Simulation summary

crystal & space group & case & method & remark & result & measured \\
\hline
InSb2Se3 & P-3m1 & Pb substituting for Sb (3-fold site), 1 in 12 & HSE06+D3(BJ) & - & calculated energy gap between occupied and unoccupied states 0.000 eV & - \\
AgAlTe$_{2}$ & I-42d, tetragonal & point defect B$_\text{Al}$, 1 in 8 & DD-RSH-CAM & - & calculated largest energy gap near the Fermi level 2.175 eV; calculated energy gap between occupied and unoccupied states 2.175 eV & undoped AgAlTe2 (I-42d): band gap 2.3 eV \\
Ba$_{3}$Au & R-3m, rhombohedral & (11-20) facet, 9.2 Å film & LDA & - & γ$_{surf}$ 0.68 J/m^2 & - \\
Ti$_{4}$Ru$_{5}$Sn & P4/mmm, tetragonal & (101) facet, 9.0 Å film & MACE-MPA-0 (machine-learned potential) & - & γ$_{surf}$ 2.53 J/m^2 & - \\
NaAlI$_{4}$ & I-4, tetragonal & (100) facet, 17.8 Å film & HISS+SOC & doubtful: it includes the strain energy of another functional's geometry & γ$_{surf}$ 0.02 J/m^2 & - \\
CaNi$_{4}$O$_{8}$ & R-3m, rhombohedral & point defect Se$_\text{O}$ (site 1 of 2), 1 in 16 & HSE & - & calculated largest energy gap near the Fermi level 1.303 eV; calculated energy gap between occupied and unoccupied states 1.303 eV; total spin moment m$_{s}$ of the cell 4 μB; largest atomic spin magnetic moment 1.701 μB & - \\
Ta$_{4}$Ni$_{3}$PtSi$_{4}$ & P-43m, cubic & - & r²SCAN & - & calculated band gap E$_{g}$ 0.00 eV & - \\
Ga$_{5}$Al$_{3}$PAs$_{7}$ & P1, triclinic & point defect Bi$_\text{As}$ (site 6 of 7), 1 in 14 & r²SCAN & - & substitution energy E$_{sub}$ 1.68 eV & - \\
BaMgAg & Pnma & - & HSE & doubtful: it includes the strain energy of another functional's geometry & formation energy per atom -0.20 eV per atom & - \\
AlB2-type VB2 & P6/mmm & neutral C interstitial, 24-atom cell, B-rich & rSCAN & doubtful: it includes the strain energy of another functional's geometry & formation energy E$_{f}$ 6.09 eV & - \\
Ga$_{4}$BNP$_{4}$ & Cm, monoclinic & point defect v$_\text{P}^{0}$ (site 1 of 4), 30-atom cell & r²SCAN & - & calculated largest energy gap near the Fermi level 0.471 eV; calculated energy gap between occupied and unoccupied states 0.471 eV & - \\
MgCd$_{2}$ZnO$_{4}$ & Cm, monoclinic & point defect La$_\text{Mg}$ (site 1 of 2), 1 in 4 & r²SCAN & - & substitution energy E$_{sub}$ -1.57 eV & - \\
HfNb$_{2}$CN$_{2}$ & I4mm, tetragonal & (110) facet, 8.9 Å film & HISS & doubtful: it includes the strain energy of another functional's geometry & γ$_{surf}$ 1.65 J/m^2 & - \\
YNbN$_{2}$O & Pmc2$_{1}$, orthorhombic & (010) facet, 18.5 Å film & HSE & - & electron affinity χ 2.68 eV & - \\
Ir$_{4}$Ru$_{5}$ & I4/mmm, tetragonal & - & r²SCAN & - & electronic density of states near the Fermi level (within about 0.4 eV) 0.869 states/eV per atom & - \\
Sr$_{2}$ZrSnO$_{6}$ & P2$_{1}$/c, monoclinic & (010) facet, 8.7 Å film & GGA-PBEsol & - & electron affinity χ 3.40 eV & - \\